Computed values

Q: What does r²SCAN give for monoclinic ordered In0.75Al0.25N (Pm)?
A: The length of lattice vector a is 5.557 Å, the b is 3.419 Å, the cell parameter along the c axis is 5.973 Å, the density ρ is 6.256 g/cm^3, the ⟨dNN⟩ is 2.021 Å and the cell angle beta (conventional cell) is 90.24 degrees.

Task: estimate the GGA-PBEsol result for WCo2Ni2Si7 (R3m).
Answer: electronic DOS in a window of about ±0.4 eV centered on the Fermi energy 0.334 states/eV per atom

Experiment gives FeNi (P4/mmm) a volume of 11.49 Å³/atom (diffraction).
Task: estimate the PBE+rVV10L result for L10 FeNi (P4/mmm).
Answer: volume 11.2 Å3/atom

Task: estimate the MACE-MPA-0+D3(BJ) (machine-learned potential) result for trigonal ordered MgS0.5Te0.5 (P3m1) (biaxial ε∥ = -2%, (11-20) plane).
Answer: strain energy 2.850 meV per atom and mean biaxial stress (tension positive) -0.783 GPa

Task: estimate the GGA-PBEsol result for tetragonal lead titanium manganese oxide Pb2TiMnO6 (P4/mmm).
Answer: electronic DOS in a window of about ±0.2 eV centered on the Fermi energy 0.145 states/eV per atom, electron spin polarization in an energy window around EF 94.72 % and largest atomic spin magnetic moment 2.358 Bohr magnetons

Task: estimate the GGA-PBEsol result for monoclinic Y2SiGeO7 (Cm) (uniaxial [010] strain of -3%, laterally clamped).
Answer: strain energy 7.069 meV per atom and σ_uniaxial (tensile > 0) -5.174 GPa

Task: estimate the GGA-PBE result for trigonal chromium titanium hafnium nitride CrTiHfN3 (P3m1).
Answer: electronic DOS in a window of about ±0.2 eV centered on the Fermi energy 0.395 states/eV per atom, electron spin polarization in an energy window around EF 3.19 % and largest atomic spin magnetic moment 2.171 Bohr magnetons

Q: What does SCAN give for monoclinic nickel palladium germanide NiPdGe2 (P21/m)?
A: The electronic DOS in a window of about ±0.2 eV centered on the Fermi energy is 0.317 states/eV per atom.

Task: estimate the SevenNet-l3i5 (machine-learned potential) result for trigonal HfMoCN (P3m1).
Answer: arithmetic mean of the Voigt and Reuss shear moduli 118.0 GPa, Hill Young's modulus EH 316.9 GPa, C11 469.8 GPa, C12 235.6 GPa, C13 274.0 GPa and C33 523.4 GPa

Task: estimate the r²SCAN result for monoclinic Sn4GeSi7 (Cm).
Answer: electronic DOS in a window of about ±0.4 eV centered on the Fermi energy 0.105 states/eV per atom

Task: estimate the PBE+D4 result for MgI2 (R-3m) (-0.8% biaxial strain in the (0001) plane).
Answer: strain energy 0.840 meV per atom and mean biaxial stress (tension positive) -0.496 GPa

Task: estimate the MACE-MPA-0 (machine-learned potential) result for rhombohedral lead tantalum oxide PbTa2O6 (R3).
Answer: volume 14.0 Å3/atom

Task: estimate the GGA-PBE result for a nanosheet of GeBiInS4.
Answer: theoretical direct gap Eg,dir 0.679 eV

Q: What does GGA-PBEsol give for monoclinic ordered Sn1.5Ge0.5SiN4 (Pm)?
A: The volume is 13.4 Å3/atom.

Q: What does LDA give for RbPbBr3 (Pm-3m) (on the lattice of RbCdBr3)?
A: The lowest optical phonon frequency at Γ (imaginary shown as negative) is -29.22 1/cm.

Task: estimate the PET-MAD-S 1.6 (machine-learned potential) result for monoclinic titanium niobium nitride TiNb2N3 (C2/c).
Answer: volume 10.4 Å3/atom